tetragonal C$_{2}$Cs (I4/mmm) by HSE06 -> cell volume per atom 29.8 Å³/atom
SiC (Imm2) by BEEF-vdW -> cell volume per atom 11.0 Å³/atom [experiment: SiC (24-layer polytype, R3m): volume = 10.37 Å³/atom (diffraction)]
cubic GaIrRuV (F$\bar{4}$3m), at 4.5 GPa by r2SCAN+rVV10 -> cell volume per atom 13.3 Å³/atom
orthorhombic Co$_{4}$Ge$_{4}$Zr$_{3}$ (Immm), ε$_{biax}$ = -0.8% in the (001) plane by PET-OMat-S (machine-learned potential) -> cell volume per atom 14.9 Å³/atom
rhombohedral Co$_{4}$Sb$_{4}$Se$_{3}$Te (R3) by r2SCAN -> cell volume per atom 18.7 Å³/atom
GaCu3 (Pm-3m) by HSEsol -> cell volume per atom 12.1 Å³/atom
cubic Ba$_{3}$Ca (Fm$\bar{3}$m) by PBEsol -> cell volume per atom 52.9 Å³/atom
YAlCO (R-3m) by MACE-MPA-0 (machine-learned potential) -> cell volume per atom 13.6 Å³/atom
trigonal Ag$_{3}$Te$_{2}$ (P$\bar{3}$m1) by PET-OMAD-S (machine-learned potential) -> cell volume per atom 23.6 Å³/atom
monoclinic Ca$_{2}$Mg$_{4}$S$_{5}$Te (C2/m) by GAM -> cell volume per atom 21.6 Å³/atom
monoclinic Bi$_{2}$CsF$_{8}$Rb (C2) by PBEsol -> cell volume per atom 18.9 Å³/atom
rhombohedral AlGa$_{3}$P$_{2}$Sb$_{2}$ (R3m), uniaxially strained by -2.4% along [11$\bar{2}$0] by r2SCAN+rVV10 -> cell volume per atom 24.0 Å³/atom
monoclinic Au$_{5}$V (P2/m), ε$_{biax}$ = +1.5% in the (001) plane by PBEsol -> cell volume per atom 16.7 Å³/atom
tetragonal Ti$_{2}$ZnZr$_{3}$ (P4/mmm) by r2SCAN -> cell volume per atom 19.8 Å³/atom
monoclinic Gd$_{2}$La$_{2}$N$_{3}$O (Pm) by r2SCAN -> cell volume per atom 16.6 Å³/atom
rhombohedral B$_{2}$CdGeO$_{6}$ (R$\bar{3}$) by PET-OMat-S (machine-learned potential) -> cell volume per atom 10.1 Å³/atom